Calculated properties

When GaNb4S8 (F-43m) is measured, a = 9.985 Å (293 K, diffraction).
Task: estimate the SCAN result for GaNb4S8 in F-43m.
Answer: cell parameter a 10.021 Å

As measured, BaF4Ni (Cmc21) has an ordered moment of 1.96 μB (for Ni, 4.2 K, powder neutron diffraction).
Q: What does DFT-PBE give for BaF4Ni in Cmc21?
A: The spin contribution to the Ni magnetic moment is 1.59 μB.

Q: What does DFT-HSE06 give for Ba2Cu4O8Y (Y124)?
A: The calculated direct band gap is 1.40 eV.

Task: estimate the vdW-DF3-opt2 result for EuGeK2Se5 in P21/c.
Answer: E_form -1.06 eV per atom

Task: estimate the DFT-HSE06 result for Cd4As2I3 in Pa-3 (on the r2SCAN+rVV10 structure).
Answer: calculated energy band gap 2.20 eV

Task: estimate the rVV10 result for pyrite-type NiSe2 in Pa-3.
Answer: magnetic moment 0.00 μB per atom

As measured, EuO (Fm-3m) has a C44 of 54 GPa (ultrasonic velocity).
Task: estimate the r²SCANh result for EuO in Fm-3m.
Answer: elastic modulus C33 208 GPa, elastic modulus C44 55.3 GPa and elastic modulus C66 55.3 GPa

Measurements on IrSb3 (Im-3) find a Debye temperature of 303 K (skutterudite).
Q: What does PBE0 give for IrSb3 in Im-3?
A: The characteristic Debye temperature Θ is 318 K.

Q: What does HSEsol give for BaCuFS in P4/nmm?
A: The volume is 18.4 Å3/atom.

When EuSe (Fm-3m) is measured, the cohesive energy is 861.8 kJ/mol (atomisation enthalpy at 298.15 K, weighted average of three measurements, Knudsen effusion mass spectrometry).
Q: What does r²SCAN+rVV10 give for rock-salt EuSe?
A: The atomisation energy per atom is 4.90 eV per atom.

Task: estimate the HSE06+D3 result for face-centered cubic Pd.
Answer: magnetic moment 0.48 μB per atom

When SrCl2 (Fm-3m) is measured, the volume is 28.23 Å³/atom (diffraction).
Task: estimate the DFT-HSE06 result for fluorite-type SrCl2 in Fm-3m.
Answer: volume 28.7 Å3/atom